Compound & Symmetry & System & Method & Remark & Result & measured \\
\hline
BaGa2SiS6 & P1 & - & r2SCAN+rVV10 & - & density 3.64 g/cm³; cohesive energy 4.40 eV/atom & BaGa2SiS6 (trigonal, R3): density 3.622 g/cm³ (calculated from lattice parameters, X-ray) \\
monoclinic KAsSeS & No. 8 & temperature: 300, doping: 20 & r2SCAN's bands with HSE06's correction to the gap (with spin-orbit coupling) & - & computed band gap with spin-orbit coupling, negative for an overlap 0.79 eV & - \\
Na3AlH6 & P21/c & - & hybrid DFT (HSE06) & - & computed band gap 4.01 eV & - \\
orthorhombic FeNaGeF$_{7}$ & No. 74 & element: Na & DFT (r2SCAN) & - & mean binding energy of the Na 3.62 eV per atom; mean voltage for removing all the Na 3.62 V; swelling with the Na, against the emptied crystal 17.1 %; energy above rivals with all the Na removed -3 meV per atom; mean voltage of taking out all its Na 3.62 V & - \\
hexagonal barium nickel chloride (Ba$_{2}$Ni$_{2}$Cl) & No. 187 & - & DFT (r2SCAN) & the magnetic order is undecided & net magnetic moment 0.10 μB per atom & - \\
PbSeO3 & P21/m & - & DD-r2SCANH with spin-orbit coupling & - & computed band gap 4.72 eV & band gap 3.17 eV \\
tetragonal lanthanum cobalt nitride (La$_{3}$CoN$_{5}$) & No. 140 & - & DFT (r2SCAN) & - & formation energy -0.92 eV per atom & - \\
zircon-type LuVO4 & I41/amd & - & DFT (PBE) & - & density 6.12 g/cm³; energy above competing phases -174 meV/atom; cohesive energy 6.66 eV/atom & density 6.266 g/cm³ (zircon-type, single crystal, 296 K, X-ray density, single-crystal X-ray diffraction) \\
wurtzite lithium chloride & - & - & r2SCAN0 & - & computed least direct gap 8.46 eV; density 1.74 g/cm³; energy above competing phases -2071 meV/atom & LiCl (Fm-3m): band gap 9.4 eV; LiCl (rock salt, Fm-3m): density 2.068 g/cm³ (295 K, X-ray density) \\
NbMnAs & P4/nmm & - & DFT (r2SCAN) & - & density 8.31 g/cm³; cohesive energy 4.65 eV/atom; states at Fermi level 0.535 per eV per atom & - \\
orthorhombic ordered Na$_{0.8}$Li$_{0.2}$F & No. 71 & - & DFT (r2SCAN) & - & formation energy -2.96 eV per atom & - \\
hexagonal uranium cobalt boride (UCo$_{4}$B) & No. 191 & - & DFT (r2SCAN) & - & net magnetic moment 0.22 μB per atom & - \\
orthorhombic ReTiBa2O6 & Cmcm & - & r2SCAN+U & - & largest atomic moment 1.13 μB; magnetisation 0.00 T; lead of parallel spins over the best other order -334 meV per magnetic atom & - \\
cubic antimony sulfoiodide & No. 216 & - & hybrid DFT (HSE06) & - & computed band gap 1.97 eV & SbSI (paraelectric, Pnma): optical gap 1.95 eV (300 K, optical absorption edge) \\
Mg3PoSe2 & I-4m2 & - & r2SCAN+rVV10 & - & volume 29.1 Å³ per atom & - \\
orthorhombic KB$_{2}$PO$_{6}$ & No. 40 & - & DFT (r2SCAN) & - & volume 11.1 Å³ per atom & - \\